Computed values

Compound  Symmetry  Case  Functional  Remark  Result  experimental value
KLaS2  R-3m  -  hybrid DFT (HSE06)  -  lattice constant a 4.282 Å; lattice parameter c 22.04 Å  a = 4.265 Å (X-ray diffraction)
TiRhCoSn  F-43m  -  GAM  not the ground state; doubtful: it includes the strain energy of another functional's geometry  formation enthalpy -0.57 eV/atom  -
CsPdO6I  P312  -  WC  -  calculated widest DOS gap near the Fermi level EF 1.443 eV; calculated energy of the lowest unoccupied state relative to the highest occupied state 1.443 eV  -
GaVO4(001)  #12  18.6 Å thin film  DFT (r2SCAN)  -  CBM depth below vacuum 4.83 eV  -